Computed values

Ca2NiN2 (C2/m), +0.5% axial strain in the [010] direction by DFT (PBEsol) -> cell volume per atom 14.7 Å^3/atom; vs experiment: unstrained Ca2NiN2 (I4/mmm): volume = 15.56 Å³/atom (297 K, diffraction)